Computed values

DFT (LDA) gives ordered WS1.25Te0.75 (space group Pm) (under 1 GPa pressure) a calculated E_gap of 0.26 eV. DFT-PBE gives Pb2TiSiO6 (space group P4/mmm) a calculated E_gap of 1.48 eV. DFT-PBE gives ZnSiN2 (space group P3m1) a calculated E_gap of 0.67 eV. PBE+U predicts that Li2MnO2 (space group P-3m1) (+1.5% uniaxial strain along [0001]) has a calculated E_gap of 2.64 eV. DFT-PBEsol predicts that HfVSe4 (space group Pc) has a calculated E_gap of 0.00 eV. optB88-vdW predicts that PbZrO2Se (space group P4/mmm) (under 7.5 GPa pressure) has a calculated E_gap of 0.97 eV. DFT-r2SCAN predicts that α-cristobalite SiO2 (space group P41212) (+1.2% biaxial strain in the (001) plane) has a calculated E_gap of 6.15 eV. In the lab, unstrained SiO2 (α-quartz, P3121) shows a band gap of 8.9 eV. r²SCAN0+D4 predicts that Bi2Al4O9 (space group Pbam) (+2% uniaxial strain along [010]) has a calculated E_gap of 5.07 eV. DFT-PBE predicts that HfNi2Si2 (space group I4/mmm) ((001) in-plane biaxial strain of -0.8%) has a calculated E_gap of 0.00 eV. HSE06@PBE predicts that ordered ZnSe0.5S0.25Te0.25 (space group Pm) has a calculated E_gap of 1.71 eV. DFT-HSE06 predicts that ordered Cd0.5Zn0.5O (space group P3m1) ((0001) in-plane biaxial strain of +2%) has a calculated E_gap of 1.50 eV. DFT-HSE06 gives a sheet of GeBi2Te4 a calculated E_gap of 1.37 eV. SCAN predicts that Sr2MoMnO6 (space group P4/mmm) (remark: doubtful) has a calculated E_gap of 0.00 eV. DFT-HSE06 predicts that ilmenite-type ZnSnO3 (under 4.5 GPa pressure) has a calculated E_gap of 3.44 eV. When ZnSnO3 (R-3) at ambient pressure is measured, the band gap is 3.7 eV (powder, optical absorption). DFT-r2SCAN gives V2STe2 (space group P3m1) ((0001) in-plane biaxial strain of -3.6%) a calculated E_gap of 0.00 eV. WC predicts that RbLaSn2S6 (space group P4/mmm) has a calculated E_gap of 0.00 eV.